Calculated properties

PET-OMat-S (machine-learned potential) run on TaPt2 (#71) finished: volume = 16 Å³/atom; vs experimental value: TaPt2 (Cmcm): volume = 15.90 Å³/atom (diffraction)